{"formula": "CrPt2CoO4", "sg": "P-1", "case": "(010) in-plane biaxial strain of +0.8%", "xc": "PBEsol", "density of electronic states g(E) within roughly 0.4 eV on either side of the Fermi level [states/eV per atom]": 0.279, "maximum spin magnetic moment on a single atom [μB]": 2.167, "⟨σ_∥⟩ (tension positive) [GPa]": 3.386}
{"formula": "Ti3WSi8", "sg": "Cm", "xc": "r²SCAN", "density of electronic states g(E) within roughly 0.4 eV on either side of the Fermi level [states/eV per atom]": 0.372}
{"formula": "NbMoReWS8", "sg": "Pmm2", "case": "-2% biaxial strain in the (010) plane", "xc": "r2SCAN+rVV10", "density of electronic states g(E) within roughly 0.4 eV on either side of the Fermi level [states/eV per atom]": 0.357}
{"formula": "TiTa5Ru6", "sg": "P2/m", "case": "at 12 gigapascals", "xc": "PBEsol", "density of electronic states g(E) within roughly 0.4 eV on either side of the Fermi level [states/eV per atom]": 0.587}
{"formula": "CrS2", "sg": "Fd-3m", "case": "no spin", "xc": "PBEsol", "density of electronic states g(E) within roughly 0.4 eV on either side of the Fermi level [states/eV per atom]": 0.934, "ΔE vs. ferromagnetic start [meV per Cr atom]": 208.0}
{"formula": "PdNiSi2", "sg": "P21/m", "xc": "WC", "density of electronic states g(E) within roughly 0.4 eV on either side of the Fermi level [states/eV per atom]": 0.289}
{"formula": "HFeO2", "sg": "Pnma", "xc": "PBEsol", "density of electronic states g(E) within roughly 0.4 eV on either side of the Fermi level [states/eV per atom]": 0.536, "near-E_F spin polarization [%]": -87.49, "maximum spin magnetic moment on a single atom [μB]": 0.922, "experiment": "HFeO2 (goethite, Pnma): ordered moment = 3.8 μB (for Fe)"}
{"formula": "WCr3O8", "sg": "Pm", "xc": "RPBE", "density of electronic states g(E) within roughly 0.4 eV on either side of the Fermi level [states/eV per atom]": 0.307, "near-E_F spin polarization [%]": 75.28, "maximum spin magnetic moment on a single atom [μB]": 2.601}
{"formula": "Co3NiSi4", "sg": "P21", "case": "(100) in-plane biaxial strain of +3%", "xc": "r²SCAN", "remark": "doubtful: the average over energy may be far from the value at the Fermi level itself, and can even change the other way", "density of electronic states g(E) within roughly 0.4 eV on either side of the Fermi level [states/eV per atom]": 0.373}
{"formula": "Mg4WSiO8", "sg": "P3m1", "xc": "r²SCAN", "density of electronic states g(E) within roughly 0.4 eV on either side of the Fermi level [states/eV per atom]": 0.401}
{"formula": "Ti3V2Si3", "sg": "P63/mcm", "xc": "PBEsol", "density of electronic states g(E) within roughly 0.4 eV on either side of the Fermi level [states/eV per atom]": 0.692}
{"formula": "In4NPAs2", "sg": "Cm", "case": "Cm configuration, 46% heteroatomic pairs", "xc": "r²SCAN", "density of electronic states g(E) within roughly 0.4 eV on either side of the Fermi level [states/eV per atom]": 0.068}
{"formula": "Ru2Co2NiSi10", "sg": "R3m", "case": "(0001) in-plane biaxial strain of +1%", "xc": "PBEsol", "density of electronic states g(E) within roughly 0.4 eV on either side of the Fermi level [states/eV per atom]": 0.360, "energy relative to the unstrained structure [meV/atom]": 2.567, "⟨σ_∥⟩ (tension positive) [GPa]": 2.988}
{"formula": "Ta5NbC2N4", "sg": "Cm", "case": "+3% uniaxial strain parallel to [001]", "xc": "PBEsol", "density of electronic states g(E) within roughly 0.4 eV on either side of the Fermi level [states/eV per atom]": 0.237}
{"formula": "W2TiVO8", "sg": "Pmmm", "case": "sheared by +3.6% between the [010] and [001] axes", "xc": "PBE", "density of electronic states g(E) within roughly 0.4 eV on either side of the Fermi level [states/eV per atom]": 0.646, "energy relative to the unstrained structure [meV/atom]": 4.706}
{"formula": "TiMo3S8", "sg": "P-6m2", "xc": "PW91", "density of electronic states g(E) within roughly 0.4 eV on either side of the Fermi level [states/eV per atom]": 0.127}
{"formula": "NaW3O9", "sg": "P6/mmm", "xc": "PBEsol", "density of electronic states g(E) within roughly 0.4 eV on either side of the Fermi level [states/eV per atom]": 0.135}
{"formula": "Sr3ZrRuO7", "sg": "I4mm", "xc": "PBEsol", "remark": "doubtful", "density of electronic states g(E) within roughly 0.4 eV on either side of the Fermi level [states/eV per atom]": 0.274}
{"formula": "ordered Hf0.25Zr0.75Si2", "sg": "Amm2", "case": "lattice parameters set to HfTi3Si8 values", "xc": "PBEsol", "density of electronic states g(E) within roughly 0.4 eV on either side of the Fermi level [states/eV per atom]": 0.216}
{"formula": "AuAgGa4", "sg": "Pmn21", "case": "(010) in-plane biaxial strain of +1.6%", "xc": "PBE", "density of electronic states g(E) within roughly 0.4 eV on either side of the Fermi level [states/eV per atom]": 0.333}
{"formula": "ScFeGe", "sg": "P-62m", "case": "ferromagnetic order", "xc": "r²SCAN", "density of electronic states g(E) within roughly 0.4 eV on either side of the Fermi level [states/eV per atom]": 0.580, "near-E_F spin polarization [%]": -33.25, "maximum spin magnetic moment on a single atom [μB]": 2.832, "experiment": "ScFeGe (P-62m): ordered moment = 0.53 μB (for Fe, at 4 K, by neutron diffraction, on a single crystal)"}
{"formula": "PbRe2O6", "sg": "R-3m", "xc": "PBE", "density of electronic states g(E) within roughly 0.4 eV on either side of the Fermi level [states/eV per atom]": 0.411}
{"formula": "MgCo6Si6", "sg": "P6/mmm", "case": "lattice parameters set to MgCo6Ge6 values", "xc": "PBEsol", "density of electronic states g(E) within roughly 0.4 eV on either side of the Fermi level [states/eV per atom]": 0.568}
{"formula": "Ga3Te2S", "sg": "P-3m1", "case": "P-3m1 configuration, 17% heteroatomic pairs", "xc": "r²SCAN", "density of electronic states g(E) within roughly 0.4 eV on either side of the Fermi level [states/eV per atom]": 0.367, "configurational energy relative to the ordered P-3m1 structure containing 33% unlike pairs [meV/atom]": -10.16}